DFT results

Within PET-MAD-S 1.6 (machine-learned potential), the (11-20) facet of AgCuCl2 (space group P3m1, No. 156) (5.9 Å film) is found to have a surface energy γ of 0.04 J/m2.
Within DFT-r2SCAN, TiGeSi (space group Fdd2, No. 43) is found to have a density of states within about 0.4 eV of the Fermi energy of 0.332 states/eV per atom.
The (11-20) facet of layered lithium cobalt oxide (4.2 Å film) was studied in LAK (remark: doubtful: it includes the strain energy of another functional's geometry), where its surface energy γ equals 2.89 J/m2.
A free-standing 2D crystal of ordered SnPtS3.5Se0.5 (space group Cm, No. 8) (1 layer) was studied in PBE+D3(BJ), where its harmonic average of the effective mass of holes over crystal directions equals 0.605 m_e.
Within DFT-PBEsol, the (11-20) surface of In2AlSb3 (space group P3m1) (9.1 Å film) is found to have a calculated lowest direct bandgap of 1.038 eV.
Within DFT-PBEsol, the (10-10) facet of GaSc2N3 (space group P-3m1, No. 164) (5.5 Å film) is found to have a CBM depth below vacuum of 3.41 eV.
Ta_V in rutile vanadium dioxide (under +1.6% of biaxial strain in the (001) plane, 1 in 8) was studied in WC (remark: doubtful: it includes the strain energy of another functional's geometry), where its substitutional energy equals -1.67 eV.
Hf2W2N5 (space group C2/m, No. 12) was studied in DFT-PBEsol, where its density of states within about 0.2 eV of the Fermi energy equals 0.210 states/eV per atom.
Within r2SCAN+D3(BJ), Li3Ga2 (space group R-3m) is found to have a ΔE_f of -0.37 eV/atom.
A (0001) thin film of Rb3Bi (about 12 Å thick, with Na for the outermost Rb) was studied in DFT (LDA) (remark: doubtful), where its work function Φ equals 3.29 eV.
Within DFT-PBE, neutral V_Se in BaPbSSe (space group R3m, No. 160) (28-atom cell) is found to have a mean radial displacement of the defect's first coordination shell (positive outward) of -0.087 Å and a maximum change in position of a host atom of 0.374 Å.
Within SevenNet-l3i5 (machine-learned potential), VTaO4 (space group I-4m2, No. 119) (remark: without LO-TO splitting) is found to have a highest-frequency Γ mode without LO–TO splitting of 549 cm⁻¹.
Sb_Nb in HfNbS4 (space group P2/m, No. 10) (1 in 4) was studied in PBE+D3(BJ), where its density of states within about 0.4 eV of the Fermi energy equals 0.274 states/eV per atom.
The (110) facet of antifluorite sodium telluride (10.4 Å film) was studied in DFT-PBE, where its average nearest-neighbour interatomic distance equals 3.100 Å, its extent of the slab's atomic coordinates along the surface normal equals 7.682 Å and its minimum interatomic distance equals 3.076 Å.
Within DFT-PBEsol, the (11-20) facet of ordered In0.5Ga0.5As0.5Sb0.5 (space group P3m1, No. 156) (6.6 Å film) is found to have a calculated VBM–CBM gap of 0.77 eV.
The (001) facet of hafnium oxide (HfO2) (space group Pbca, No. 61) (15.3 Å film) was studied in DFT-PBEsol (remark: doubtful: it includes the strain energy of another functional's geometry), where its surface energy γ equals 1.72 J/m2.
Within vdW-DF, the (010) surface of AlBN2 (space group Pmc21) (5.0 Å film) is found to have an ionisation energy of 6.22 eV.
The (11-20) facet of InBNP (space group R3m, No. 160) (6.8 Å film) was studied in DFT-HSE06, where its ionisation energy equals 5.33 eV.
Within DFT-PBEsol, the (110) facet of CoNi2Cu2 (space group I4/mmm, No. 139) (7.0 Å film) is found to have a surface energy γ of 2.38 J/m2.
Within optB88-vdW, Sb_Ge in ordered Ge0.5SiSn0.5C (space group P3m1, No. 156) (1 in 9) (remark: doubtful: it includes the strain energy of another functional's geometry) is found to have a substitutional energy of 1.66 eV.
Within MACE-MPA-0 (machine-learned potential), the (0001) facet of 4H-germanium (20.0 Å film, hydrogen-capped) is found to have a surface energy referenced to the bulk and molecular H2 of 0.295 J/m2.
Within DFT-HSE06, BiSbSTe2 (space group R3m, No. 160) is found to have a calculated lowest direct bandgap of 0.673 eV.
Within DFT-r2SCAN, the (110) surface of rock-salt LaAs (space group Fm-3m) (6.6 Å film) is found to have a surface energy γ of 1.31 J/m2.
Ni_Zn (site 1 of 4) in ordered Mg0.5Zn0.5O (space group Cm, No. 8) (25% Ni) was studied in DFT-r2SCAN (remark: doubtful), where its calculated maximum gap around the Fermi energy equals 0.730 eV and its calculated energy gap between occupied and unoccupied states equals 0.730 eV. When Mg0.5Zn0.5O (alloy, P63mc) is measured, the band gap is 4.5 eV (film).